Simulation summary

ordered In$_{0.5}$Al$_{0.5}$Sb$_{0.25}$As$_{0.75}$ (space group Cm, #8); SCAN+rVV10; cell volume per atom: 27 A^3/atom
V2AlO (space group P63/mmc); PBEsol; single-crystal elastic constant C33: 405.0 GPa; single-crystal elastic constant C44: 147.6 GPa; polycrystalline Poisson's ratio ν (Hill average): 0.268; aggregate compressional wave velocity V$_P$: 8.081 km s⁻¹; v$_t$ (polycrystal): 4.553 km s⁻¹; Θ$_D$ (elastic): 674.9 K
InSr$_2$NaI$_2$Br$_4$ (space group P1, #1), under an applied pressure of 1 GPa; PBEsol; cell volume per atom: 36 A^3/atom
ordered PbCdSe$_{0.5}$Te$_{1.5}$ (space group Pm, #6); SevenNet-0 (machine-learned potential); shear modulus (VRH average): 3.56 GPa; E$_{Hill}$: 10.19 GPa; polycrystalline Poisson's ratio ν (Hill average): 0.432; aggregate compressional wave velocity V$_P$: 2.143 km s⁻¹; v$_t$ (polycrystal): 0.743 km s⁻¹; Θ$_D$ (elastic): 76.56 K
Ruddlesden-Popper PbBa$_2$O$_4$ (space group I4/mmm, #139); PBEsol; calculated energy gap: 1.4 eV; vs experiment: band gap 1.7 eV (tetragonal, powder)
PdIr$_2$Zr (space group P4/mmm, #123); r²SCAN; ρ: 15.49 g cm⁻³; mean nearest-neighbour (NN) spacing: 2.795 Å; cell parameter a: 3.994 Å; lattice constant c: 3.911 Å; average distance from the Pd site to its 12 nearest neighbors: 2.805 Å
HfO$_2$ (space group Pca2$_1$, #29), -0.5% strain applied along the [100] axis; PBEsol (remark: without LO-TO splitting); top zone-centre optical mode: 726 cm⁻¹; vs experiment: unstrained HfO2 (P21/c): highest zone-centre phonon 773 cm⁻¹ (Raman scattering)
GaMoNbSc (space group P4mm, #99), under biaxial strain of +1% in the (110) plane; HSE06; DOS within ~0.2 eV of E$_F$: 0.494 states/eV per atom; mean carrier speed at the Fermi energy: 4.268 10⁵ m/s; E$_{strained}$ − E$_{unstrained}$: 1.368 meV per atom; half-trace of the in-plane stress tensor (compression negative): 1.313 GPa